DFT results

- VNi2Al (space group P4/mmm): HISS mean atomic volume 12 Å³ per atom
- SnGe11 (space group C222), -0.5% biaxial strain in the (010) plane: GGA-PBEsol mean atomic volume 24 Å³ per atom
- AuAlSiSe$_{4}$ (space group I$\bar{4}$): r²SCAN mean atomic volume 24 Å³ per atom
- HfSnS$_{2}$Te$_{2}$ (space group Imma), biaxially strained by +1.2% in the (001) plane: r²SCAN mean atomic volume 28 Å³ per atom
- La$_{2}$OSeF$_{2}$ (space group R$\bar{3}$m), pressure: 4 GPa: SevenNet-0 (machine-learned potential) mean atomic volume 18 Å³ per atom
- yttrium ruthenium silicide (YRu$_{4}$Si$_{6}$) (space group I$\bar{4}$2m): PET-OMat-S (machine-learned potential) mean atomic volume 16 Å³ per atom
- intermetallic TiNb$_{2}$Ru$_{4}$Al (space group R$\bar{3}$m), biaxially strained by -2% in the (0001) plane: r²SCAN mean atomic volume 14 Å³ per atom
- silver indium selenide (AgInSe$_{2}$) (space group P4$_{2}$/m): GGA-PBEsol (remark: doubtful: it relaxed to a cell whose proportions differ from the given one's by over 8%) mean atomic volume 32 Å³ per atom [expt.: AgInSe2 (I-42d): volume = 27.00 Å³/atom (diffraction)]
- cesium indium antimonide (Cs$_{2}$InSb) (space group P2$_{1}$/m): AM05 mean atomic volume 48 Å³ per atom
- cubic trivanadium silicide: vdW-DF2 mean atomic volume 14 Å³ per atom [expt.: volume = 13.03 Å³/atom (diffraction)]
- Hf$_{3}$Ti$_{3}$CoSeS (space group P$\bar{6}$): DFT-LDA mean atomic volume 16 Å³ per atom
- Si$_{5}$Ge$_{6}$C (space group P3m1): PET-OMAD-S (machine-learned potential) mean atomic volume 20 Å³ per atom
- Ag2HgSiSeTe3 (space group Cm), Cm order with 50% unlike pairs: MACE-MPA-0 (machine-learned potential) (remark: doubtful: it relaxed to a cell whose proportions differ from the given one's by over 8%) mean atomic volume 32 Å³ per atom
- intermetallic CaY$_{3}$In$_{8}$ (space group R3m): GGA-PBEsol mean atomic volume 25 Å³ per atom
- potassium ruthenium oxide (KRuO$_{3}$) (space group P2$_{1}$/m): DFT-LDA (remark: doubtful) mean atomic volume 13 Å³ per atom
- uranium diantimonide (USb$_{2}$) (space group Pa$\bar{3}$): GGA-PBEsol mean atomic volume 32 Å³ per atom [expt.: USb2 (P4/nmm): volume = 26.59 Å³/atom (diffraction)]
- Be2Mg3Se2Te3 (space group R3m), -1% biaxial strain in the (0001) plane: SCAN+rVV10 mean atomic volume 26 Å³ per atom
- intermetallic TiMoCo$_{3}$Pt$_{3}$ (space group P$\bar{4}$m2), biaxially strained by -0.75% in the (001) plane: GGA-PBEsol mean atomic volume 13 Å³ per atom
- Pt5Pd2Zn (space group I4/mmm): r²SCAN mean atomic volume 15 Å³ per atom
- MnCo (space group Pnma): MACE-MPA-0 (machine-learned potential) mean atomic volume 11 Å³ per atom
- In$_{2}$Ga$_{4}$Te$_{5}$Se (space group Cm), biaxially strained by -1.5% in the (010) plane: HSE06+D3 mean atomic volume 31 Å³ per atom
- GaAl$_{4}$NAs$_{4}$ (space group Imm2): GGA-PBEsol mean atomic volume 20 Å³ per atom
- GaSF (space group Amm2): HSE06+D3 mean atomic volume 21 Å³ per atom
- ordered Cd$_{0.5}$Mg$_{0.5}$Se (space group P3m1): GGA-PBEsol mean atomic volume 27 Å³ per atom
- gold aluminum tin selenide (AuAlSnSe$_{4}$) (space group I$\bar{4}$): HSE mean atomic volume 27 Å³ per atom
- lanthanum stannate pyrochlore: HSE mean atomic volume 14 Å³ per atom
- Pb$_{2}$SnSSe$_{2}$ (space group Imm2): optB88-vdW mean atomic volume 28 Å³ per atom
- carbon ditelluride (CTe$_{2}$) (space group P4$_{2}$/mnm): vdW-DF3-opt2 mean atomic volume 35 Å³ per atom
- CrTi$_{2}$HfC$_{2}$N$_{2}$ (space group Cm), Cm-ordered, unlike-pair fraction 58%: r²SCAN mean atomic volume 10 Å³ per atom
- YHCl$_{2}$ (space group P6$_{3}$/mmc), uniaxial [1$\bar{1}$00] strain of +0.5%: r²SCAN+D3(BJ) mean atomic volume 20 Å³ per atom
- In$_{7}$GaP$_{5}$Sb$_{3}$ (space group R3m), biaxially strained by +1.5% in the (0001) plane: r²SCAN+SOC mean atomic volume 29 Å³ per atom
- sodium silver tantalum nitride (NaAgTa$_{2}$N$_{4}$) (space group P1), pressure: 4 GPa: CHGNet 0.3.0 (machine-learned potential) mean atomic volume 15 Å³ per atom